Calculated properties

LiMoO2 (space group P-1) by HSEsol → volume per atom 8.9 Å³/atom
Ca3In (space group Fm-3m) by PBE → calculated density 2.97 g/cc, ΔE vs. competing phases 88 meV per atom, E_coh per atom 2.24 eV atom⁻¹, Fermi-level density of states 0.84 per eV per atom
NaPF6 (sodium hexafluorophosphate) (space group I4/m) by HSE06 → theoretical energy gap 9.87 eV
Ti2Al3C4 (space group P63/mmc) by PBE → rigidity modulus 142 GPa, E 343 GPa
Fe3O2F4 (space group Amm2) by r2SCAN+U → calculated density 4.47 g/cc, ΔE vs. competing phases 36 meV per atom
KMgPO4·H2O (space group Pmn21) by HSE06 → theoretical energy gap 6.96 eV
Li12Ba4La (space group P-6m2) by r2SCAN → E_form 0.07 eV atom⁻¹
SBr4 (sulfur tetrabromide) (space group P213) by r2SCAN+rVV10 → theoretical min. direct gap 2.56 eV
Sr2Zn2As3 (space group C2/m) by PBE → calculated density 5.14 g/cc, ΔE vs. competing phases -2 meV per atom, E_coh per atom 2.84 eV atom⁻¹, Fermi-level density of states 0.01 per eV per atom
FeVO4·H2O (space group P-1) by r2SCAN+U → calculated density 3.28 g/cc, ΔE vs. competing phases -12 meV per atom [experimental value: density = 3.28 g/cm³ (schubnelite)]
VCl2 (vanadium dichloride) (space group Pbcm) by r2SCAN+U+rVV10 → calculated density 3.12 g/cc, ΔE vs. competing phases 153 meV per atom [experimental value: VCl2 (P-3m1): density = 3.09 g/cm³ (293 K)]
BaS·8H2O (space group Amm2) by r2SCAN+rVV10 → E_form -1.15 eV atom⁻¹
Mn2CoGe2 (space group Pmma) by r2SCAN → volume per atom 14.3 Å³/atom
SmTiO3Cl (space group C2/m) by PBE → volume per atom 15.9 Å³/atom [experimental value: volume = 15.44 Å³/atom (diffraction)]
RbAgH2 (space group Immm) by r2SCAN → theoretical energy gap 1.87 eV
Be5(BF4)2F8 (space group P-4) by r2SCAN → volume per atom 19.3 Å³/atom
Co2NBr (space group C2) by r2SCAN+rVV10 → volume per atom 15.1 Å³/atom
Ba2CrNpO6 (space group P4/mmm) by r2SCAN → calculated density 7.52 g/cc, E_coh per atom 5.94 eV atom⁻¹
LuZnPS (space group P63mc) by r2SCAN+rVV10 → calculated density 6.18 g/cc, ΔE vs. competing phases 7 meV per atom, E_coh per atom 4.61 eV atom⁻¹
Pd2OF2 (space group I41/amd) by r2SCAN → calculated density 4.72 g/cc, ΔE vs. competing phases 107 meV per atom, E_coh per atom 3.53 eV atom⁻¹
rhombohedral aluminium carbide by diffusion Monte Carlo on cohesion (with LDA's fixed nodes, against r2SCAN+rVV10) → change in cohesive energy on going from DFT to diffusion QMC -0.17 eV atom⁻¹
Th3RuPt2Al3 (space group P-62c) by r2SCAN → calculated density 11.18 g/cc, ΔE vs. competing phases -5 meV per atom, E_coh per atom 6.14 eV atom⁻¹, Fermi-level density of states 0.54 per eV per atom
CsCl-type thorium monotelluride by PBE → volume per atom 28.6 Å³/atom [experimental value: volume = 28.02 Å³/atom (diffraction)]
LiBaBr3 (space group P-62c) by r2SCAN → E_form -2.18 eV atom⁻¹